As measured, unstrained FeVO4 (P-1) has an ordered moment of 4.51 μB (for Fe, the largest of three sites, along the ellipse's major axis, at 2 K, by neutron diffraction). With r2SCAN, we obtain for orthorhombic iron(III) vanadate (FeVO$_4$) (F222) (at the lattice parameters of FeNbO$_4$) a highest zone-centre vibration of the computed cell of 700.5 cm⁻¹ and a largest spin moment on one atom of 3.963 μB. Calculations on monoclinic WMo$_2$STe$_3$Se$_2$ (Cm) (ε$_{biax}$ = -3% in the (001) plane) with r²SCAN+rVV10 (remark: without LO-TO splitting) yield a highest zone-center phonon of 390 cm⁻¹. With PBEsol, we obtain for LaCoAs (I41md) a transverse speed of sound in a polycrystal of 2.301 km/s and an elastic Debye temperature of 285.1 K. Calculations on orthorhombic zirconium orthogermanate (ZrGeO$_4$) (Cmmm) (pressure: 6 GPa) with HSE06 yield a calculated band gap of 3.2 eV. Calculations on trigonal CaZn$_2$S$_2$Te (P3m1) with mBEEF yield a hole mass (harmonic mean over directions) of 0.356 m_e. Calculations on orthorhombic Pb$_2$CdSnS$_4$ (Pmm2) with HISS yield a calculated band gap of 0.3 eV. Calculations on trigonal Zr$_3$S$_2$Se$_4$ (P-3m1) (ε$_{biax}$ = +1% in the (0001) plane) with r²SCAN+D3(BJ) yield a volume of 25 Å³ per atom. With HSE06, we obtain for cubic Ni$_3$PtN (Pm-3m) a volume of 11 Å³ per atom. Calculations on orthorhombic Hg$_3$Zn$_2$Se$_5$ (Imm2) with PET-MAD-S 1.6 (machine-learned potential) yield a bulk modulus of 52 GPa. Calculations on rhombohedral CuAlF$_6$ (R-3) with SevenNet-0 (machine-learned potential) yield a formation energy of -2.4 eV per atom. Calculations on rhombohedral Ca$_2$RuZn$_3$ (R-3m) with rVV10 yield a volume of 19 Å³ per atom. Calculations on triclinic Li$_2$Sn$_2$BrCl$_5$ (P1) with AM05 yield a calculated smallest direct gap of 3.369 eV. With r2SCAN, we obtain for tetragonal titanium orthosilicate (TiSiO$_4$) (I-4) a formation energy of -3.1 eV per atom. With r2SCAN, we obtain for trigonal MgBe$_5$S$_2$Te$_4$ (P3m1) (uniaxially strained by +1.5% along [0001]) an energy relative to the unstrained cell of 1.977 meV/atom and a uniaxial stress, positive in tension of 1.952 GPa. Calculations on rhombohedral In$_5$NP$_2$As$_2$ (R3m) (ε$_{biax}$ = -0.8% in the (0001) plane) with r²SCAN50 yield a calculated band gap of 1.4 eV. With PBEsol, we obtain for rhombohedral Zn$_7$S$_4$Se$_3$ (R3m) (remark: without LO-TO splitting) a highest zone-center phonon of 333 cm⁻¹. With PET-OMat-S (machine-learned potential), we obtain for cubic NaLiTe (F-43m) an energy of mixing from Li2Te and Na2Te in the Fm-3m structure of 49.03 meV/atom. With M06-HF, we obtain for orthorhombic Cd$_6$S$_5$Se (C222) a calculated smallest direct gap of 6.567 eV. With PET-OMat-S (machine-learned potential), we obtain for CuHgAl4 (P4/mmm) a volume of 18 Å³ per atom. Calculations on tetragonal NaBa$_2$SbO (P4/mmm) with PBEsol yield an elastic constant C44 of 33.79 GPa, a Poisson's ratio (Hill average) of 0.222, a longitudinal speed of sound in a polycrystal of 3.976 km/s, a transverse speed of sound in a polycrystal of 2.376 km/s and an elastic Debye temperature of 258.8 K. Calculations on cubic Mg$_2$Sc$_6$C (Fm-3m) with HSE06 yield a Poisson's ratio (Hill average) of 0.230. Calculations on tetragonal LiSr$_2$CuO$_4$ (P4/mmm) with optB86b-vdW yield a volume of 13 Å³ per atom. Calculations on monoclinic HfSnSe$_2$Te$_2$ (C2/m) (ε$_{biax}$ = +2% in the (100) plane) with r²SCAN+D3(BJ) (remark: doubtful: this method may have relaxed the cell to another structure than the given one) yield a density of states within about 0.2 eV of the Fermi level of 0.396 states/eV per atom. With PBEsol, we obtain for monoclinic Ga$_3$AlN$_4$ (Cm) a volume of 12 Å³ per atom.